DFT results

| formula | space group | functional | PBEsol volume at 300 K including vibrational effects [Å³/atom] | experimental value |
|---|---|---|---|---|
| ScAlSi | Cmcm | PBEsol, at 300 K with vibrations | 17.12 | - |
| TiP$_2$OS$_6$ | Fdd2, #43 | PBEsol, at 300 K with vibrations | 29.75 | - |
| Zr$_6$FeAl$_2$ | P-62m, #189 | PBEsol, at 300 K with vibrations | 19.67 | volume 20.29 Å³/atom (diffraction) |
| Th4Si3 | I-43d | PBEsol, at 300 K with vibrations | 25.40 | - |
| K$_4$P$_3$ | Cmcm, #63 | PBEsol, at 300 K with vibrations | 30.00 | volume 29.86 Å³/atom (diffraction) |
| tetragonal ZrH$_2$ | - | PBEsol, at 300 K with vibrations | 9.18 | volume 9.09 Å³/atom (diffraction) |
| Hf$_3$Mo$_2$Ga$_3$H | P6$_3$/mcm, #193 | PBEsol, at 300 K with vibrations | 15.41 | - |
| SrCdBi$_2$ | I4/mmm, #139 | PBEsol, at 300 K with vibrations | 30.40 | - |
| YHgTlPb | P4$_2$/mmc, #131 | PBEsol, at 300 K with vibrations | 25.61 | - |
| MoNiB$_2$ | Pnma, #62 | PBEsol, at 300 K with vibrations | 9.10 | - |
| YbAgAs | P-62m, #189 | PBEsol, at 300 K with vibrations | 20.34 | - |
| zinc blende ZnSe | F-43m, #216 | PBEsol, at 300 K with vibrations | 22.54 | volume 22.55 Å³/atom (diffraction) |
| Zr$_5$AlSn$_3$ | P6$_3$/mcm, #193 | PBEsol, at 300 K with vibrations | 21.09 | volume 21.16 Å³/atom (diffraction) |
| Ca$_3$Mg | Pm-3m, #221 | PBEsol, at 300 K with vibrations | 35.97 | - |
| Cu$_3$Ge$_4$As$_7$ | R3, #146 | PBEsol, at 300 K with vibrations | 21.48 | - |
| Er$_2$NiGa$_3$ | Cm, #8 | PBEsol, at 300 K with vibrations | 18.27 | - |
| LiTi$_3$N$_4$ | Cmmm, #65 | PBEsol, at 300 K with vibrations | 9.22 | - |
| Tb3InN | Pm-3m | PBEsol, at 300 K with vibrations | 22.06 | volume 22.29 Å³/atom (diffraction) |
| La$_6$LuGa | Fm-3m, #225 | PBEsol, at 300 K with vibrations | 30.64 | - |
| Nb$_3$Ga$_2$ | P4/mbm, #127 | PBEsol, at 300 K with vibrations | 16.52 | volume 16.77 Å³/atom (diffraction) |
| ThFe$_2$B$_6$ | Immm, #71 | PBEsol, at 300 K with vibrations | 9.07 | - |
| NaAuSn | Pnma, #62 | PBEsol, at 300 K with vibrations | 23.47 | volume 22.83 Å³/atom (diffraction) |
| Cu$_4$PS | P4/mmm, #123 | PBEsol, at 300 K with vibrations | 13.79 | - |
| rock salt YAs | - | PBEsol, at 300 K with vibrations | 23.97 | volume 24.21 Å³/atom (diffraction) |
| Pa$_5$SnSb$_3$ | P6$_3$/mcm, #193 | PBEsol, at 300 K with vibrations | 25.04 | - |
| Sc$_4$Re$_5$Al$_3$ | P-6m2, #187 | PBEsol, at 300 K with vibrations | 17.27 | - |
| PmErCl$_6$ | P-6, #174 | PBEsol, at 300 K with vibrations | 23.85 | - |
| Er2AlGe2 | P4/mbm | PBEsol, at 300 K with vibrations | 20.17 | - |
| MoCrC$_2$ | P-6m2, #187 | PBEsol, at 300 K with vibrations | 9.24 | - |
| CsLa$_2$CuTeS$_3$ | Cmcm, #63 | PBEsol, at 300 K with vibrations | 29.09 | - |
| MoZn7 | Fm-3m | PBEsol, at 300 K with vibrations | 14.30 | - |
| Ti$_2$ZnC | P6$_3$/mmc, #194 | PBEsol, at 300 K with vibrations | 13.55 | - |